When L10 MnPd is calculated with r2SCAN+SOC, the density of states within about 0.4 eV of the Fermi level is 0.326 states/eV per atom, the largest spin moment on one atom is 4.135 μB and the largest orbital moment on one atom, in size is 0.005 μB. Experimentally, MnPd (CuAuI type, P4/mmm) has an ordered moment of 4.4 μB (for Mn, 298 K, neutron diffraction). When PtS₆SnZr in Cm is calculated with r2SCAN+D3(BJ), the mean electron effective mass is 1.02 electron masses. We ran r2SCAN+SOC on Co₂Si₂TaTi in Amm2 and found that its volume is 12.9 Å³ per atom. When LiInSeTe in R3m is calculated with r2SCAN, the formation energy is -0.88 eV per atom. We ran SevenNet-0 (machine-learned potential) on O₉Pb₃SrTa₂ in P6₃/m and found that its formation energy is -2.25 eV per atom. When AlAs₅In₄ in R3m is calculated with PBEsol, the elastic constant C44 is 24.86 GPa, the Poisson's ratio (Hill average) is 0.291, the Vickers hardness (empirical estimate) is 4.250 GPa, the longitudinal speed of sound in a polycrystal is 4.255 km/s, the transverse speed of sound in a polycrystal is 2.309 km/s and the elastic Debye temperature is 255.4 K. We ran PBEsol on Be₄OSe₃ in P-43m and found that its hole mass (harmonic mean over directions) is 0.459 m_e, its shear modulus (Hill average) is 66.14 GPa, its Young's modulus (Hill average) is 161.9 GPa, its highest zone-centre vibration of the computed cell is 646.0 cm⁻¹, its energy of mixing from BeSe and BeO in the F-43m structure is 251.7 meV/atom and its Poisson's ratio (Hill average) is 0.224. When As₄Ca₂CsRb₃Sr₂ in Fmm2 (at 1.5 GPa) is calculated with PET-OMat-S (machine-learned potential), the volume is 36.1 Å³ per atom. We ran HSE06 on Cd₂MgS₃ in P6₃mc and found that its volume is 24.6 Å³ per atom. When spinel zinc gallate (-1.5% uniaxial deformation along [110]) is calculated with PBEsol, the lowest optical phonon at the zone centre (negative if imaginary) is 123.2 cm⁻¹. When Ag₄CsKRb₂Se₄ in C2/m is calculated with PBEsol, the formation energy is -0.66 eV per atom. When Cs3RbH4Se4 in P1 is calculated with PBEsol, the volume is 31.4 Å³ per atom. We ran PBEsol on Na2Li2CaP2 in R-3m and found that its formation energy is -0.69 eV per atom. We ran PBEsol on Sr₂AlNbO₆ (strontium aluminum niobate) in I4/m (-2.4% uniaxial deformation along [110]) (remark: without LO-TO splitting) and found that its highest zone-center phonon frequency is 850 cm⁻¹. We ran r2SCAN on K2AgF5 in P4/mmm and found that its formation energy is -2.11 eV per atom. When Al₂CuV in P4/mmm (keeping the VPtAl₂ lattice) is calculated with WC, the density of states within about 0.2 eV of the Fermi level is 0.456 states/eV per atom and the mean Fermi velocity is 3.571 10⁵ m/s. When O₆Sc₂SrZr in P-3m1 is calculated with PET-OMAD-S (machine-learned potential), the elastic constant C44 is 51.64 GPa, the Poisson's ratio (Hill average) is 0.339, the longitudinal speed of sound in a polycrystal is 6.892 km/s, the transverse speed of sound in a polycrystal is 3.404 km/s and the elastic Debye temperature is 478.8 K. We ran HISS on AlIn₄Sb₅ in R3m and found that its volume is 33.2 Å³ per atom. We ran RS-DDH on 2H-MoTe2 in P63/mmc (+1% uniaxial strain along [11-20]) and found that its calculated smallest direct gap is 1.249 eV. In experiments on unstrained MoTe2 (P63/mmc), the smallest direct gap is 1.06 eV (spectroscopic ellipsometry). When Sb₄Se₇Sn in P-3m1 is calculated with TASK, the hole mass (harmonic mean over directions) is 0.265 m_e. When NiSi₂ (nickel disilicide) in Fm-3m (-2.25% biaxial strain parallel to (110), zero out-of-plane strain) is calculated with HSE06, the lowest optical phonon at the zone centre (negative if imaginary) is 332.2 cm⁻¹. We ran PET-OMAD-S (machine-learned potential) on WC-type molybdenum monocarbide ((10-10) in-plane biaxial strain of +1%) and found that its lowest optical phonon at the zone centre (negative if imaginary) is 553.2 cm⁻¹. When AgNNi₃ in Pm-3m ((001) in-plane biaxial strain of -1.5%) is calculated with PET-OMat-S (machine-learned potential) (remark: without LO-TO splitting), the highest zone-center phonon frequency is 533 cm⁻¹. We ran PBEsol on C₃GeSi₅Sn₃ in Cm ((001) in-plane biaxial strain of +1.5%) and found that its volume is 18.6 Å³ per atom.